{"compound": "Ag1 In1 Te3 Zn1", "space_group": "Cm", "system": "(100) facet", "method": "r²SCAN+rVV10", "remark": "may be polar", "surface energy [J/m2]": 0.48}
{"compound": "Sb4Te3Se3", "space_group": "Cm", "method": "r²SCAN+rVV10", "net magnetic moment μ [Bohr magnetons per atom]": 0.00}
{"compound": "As1 B1 Ca3 O3", "space_group": "P63/mmc", "method": "diffusion Monte Carlo on cohesion (with LDA's fixed nodes)", "E_coh (DMC) [eV per atom]": 5.45}
{"compound": "LiBeAs", "space_group": "P4/nmm", "method": "derived from the RPA on a second structure type (on r²SCAN's orbitals)", "magnitude of the RPA total-energy difference relative to the half-Heusler phase [meV/atom]": 61}
{"compound": "Cd3 Mg2 S4 Te1", "space_group": "P21", "system": "(001) facet", "method": "r2SCAN", "surface energy [J/m2]": 0.41}
{"compound": "Cu4 Pd1", "space_group": "P42/m", "method": "r2SCAN", "V/N [Å^3/atom]": 12.2, "measured": "volume = 12.44 Å³/atom (diffraction)"}
{"compound": "CaSnN2", "space_group": "P-4m2", "system": "no spin", "method": "r2SCAN", "density [g/cm3]": 4.71, "atomisation energy per atom [eV per atom]": 4.18}
{"compound": "Ba3SrCa2Mo2O12", "space_group": "P-4m2", "system": "(110) surface", "method": "r2SCAN", "surface energy [J/m2]": 0.97}
{"compound": "F6 Pb1 V1", "space_group": "P-1", "method": "r2SCAN", "remark": "the magnetic order is undecided", "largest atom-resolved magnetic moment [μB]": 0.78, "magnetization [T]": 0.10, "magnetic energy difference ΔE = E_other − E_FM (lowest-energy other order) [meV per magnetic atom]": 0.0}
{"compound": "ordered CdTe0.2Se0.8", "space_group": "I-4", "system": "(211) facet", "method": "r²SCAN+rVV10", "surface energy [J/m2]": 0.58}
{"compound": "Br1 Cu1 P4 S3", "space_group": "P-1", "method": "r²SCAN+rVV10", "V/N [Å^3/atom]": 23.4}
{"compound": "chalcopyrite ZnSnAs2", "space_group": "I-42d", "method": "AFQMC on cohesion (with the RPA's size correction)", "E_coh (AFQMC) [eV per atom]": 2.91, "ratio of the correlation contribution to the total cohesive energy [%]": 55.8}